## Zn2SnO4 (Pbam)
rigid-ion Morse (force field) results
volume per atom: 11 Å3/atom

## CuInCl4 (P2/m), pressure: 2 GPa
PBE+D3(BJ) results
a-axis lattice constant: 5.495 Å
unit-cell parameter b: 3.684 Å
unit-cell parameter c: 6.265 Å
ρ: 4.193 g/cm³
avg. NN distance r_NN: 2.497 Å
minimum first-shell coordination distance d_min of Cu: 2.507 Å

## Cd3Zn2S3Se2 (Cm)
Stillinger-Weber (force field) results
lowest zone-centre optic mode frequency (negative when imaginary): 83.34 cm⁻¹

## NiCuIn4 (I422)
DFT (PBEsol) results
calculated energy gap: 0.0 eV

## Cs2LiGaCl6 (R-3m)
DFT (PBEsol) results
volume per atom: 26 Å3/atom

## MgCoO2 (Cm), -1% biaxial strain in the (100) plane
MACE-MPA-0 (machine-learned potential) results
volume per atom: 12 Å3/atom

## YGaSc2Al2N6 (C2), pressure: 6 GPa
DFT (PBE) results
a-axis lattice constant: 5.357 Å
unit-cell parameter b: 9.393 Å
unit-cell parameter c: 5.347 Å
ρ: 5.056 g/cm³
avg. NN distance r_NN: 2.094 Å
minimum first-shell coordination distance d_min of Y: 2.267 Å

## HfZr2VN4 (P4mm), under biaxial strain of +1% in the (001) plane
DFT (PBE) results
electronic density of states near the Fermi level (within about 0.2 eV): 0.490 states/eV per atom
spin polarization near the Fermi level: 33.80 %
highest spin moment of any atom: 1.637 μ_B
E_strained − E_unstrained: 3.677 meV/atom
average in-plane stress (tensile positive): 5.301 GPa

## Li2Mn3GaO8 (R-3m), +1.5% [11-20]/[0001] shear strain
DFT (PBEsol) results
calculated energy gap: 0.0 eV

## Ge3Si3N8 (C2), +1.6% biaxial strain in the (001) plane
DFT (PBEsol) results
distance from nitrogen to the furthest atom in its first coordination sphere: 1.879 Å
strain perpendicular to the (001) plane: -0.952 %

## wurtzite GaSb (P63mc)
DFT-LDA results
ρ: 5.725 g/cm³
avg. NN distance r_NN: 2.619 Å
a-axis lattice constant: 4.268 Å
unit-cell parameter c: 7.040 Å
average of the 4 shortest interatomic distances from the Sb site: 2.623 Å
experiment: GaSb (F-43m): density = 5.6137 g/cm³ (single crystal, 298 K)

## LaPd3N2I2 (Cc)
DFT (PBE) results
ρ: 6.334 g/cm³
avg. NN distance r_NN: 2.220 Å
a-axis lattice constant: 11.63 Å
unit-cell parameter b: 11.67 Å
unit-cell parameter c: 5.903 Å
conventional unit cell angle β: 104.4 deg

## TiVO4 (I-4m2), initial space group Imm2
SevenNet-0 (machine-learned potential) results
remark: without LO-TO splitting
highest optical phonon frequency at Γ: 482 cm⁻¹

## TiO2 (P3121), +0.5% uniaxial strain along [0001]
Buckingham (force field) results
volume per atom: 21 Å3/atom
experiment: unstrained TiO2 (P42/mnm): volume = 10.41 Å³/atom (diffraction)

## Sc2InAlN4 (P4/mmm), -1% uniaxial strain along [001]
PET-OMAD-S (machine-learned potential) results
volume per atom: 11 Å3/atom

## ScVBr6 (P-31m), cell parameters taken from ScVCl6
PBE+D3(BJ) results
avg. NN distance r_NN: 2.524 Å
average of the 2 shortest interatomic distances from the Br site: 2.558 Å

## Gd10Os3Ru3Zn4 (R3)
PBE+U results
net magnetization: 3.6 μB per atom

## ordered Hf0.75Zr0.25O2 (P-42m)
SevenNet-0+D3(BJ) (machine-learned potential) results
volume per atom: 11 Å3/atom

## Y3Ni13B2 (P6/mmm), pressure: 1.5 GPa
DFT (PBEsol) results
electronic density of states near the Fermi level (within about 0.4 eV): 0.768 states/eV per atom
spin polarization near the Fermi level: -11.06 %
highest spin moment of any atom: 0.187 μ_B

## ordered W0.5Mo0.5Te2 (P-3m1), under biaxial strain of +0.8% in the (0001) plane
DFT-LDA results
directional harmonic mean hole mass ⟨1/m_h*⟩⁻¹: 1.455 m₀

## CoAgCu2 (Pmm2), +1.6% [001] uniaxial strain
AM05 results
electronic density of states near the Fermi level (within about 0.2 eV): 0.883 states/eV per atom
avg. Fermi velocity v_F: 2.936 10⁵ m/s
spin polarization near the Fermi level: -62.09 %
highest spin moment of any atom: 1.528 μ_B
E_strained − E_unstrained: 1.355 meV/atom
tension-positive uniaxial stress: 2.178 GPa

## WHfTe4, two-dimensional crystal, biaxially strained in plane by +1%
MACE-MPA-0 (machine-learned potential) results
remark: without LO-TO splitting
highest optical phonon frequency at Γ: 200 cm⁻¹

## Ag2TaNbO6 (R3), under biaxial strain of +1.5% in the (0001) plane
DFT (PBE) results
remark: doubtful
CBM effective mass: 0.80 m₀

## ZrTi5N4O6 (Cm)
DFT (PBEsol) results
directional harmonic mean hole mass ⟨1/m_h*⟩⁻¹: 0.854 m₀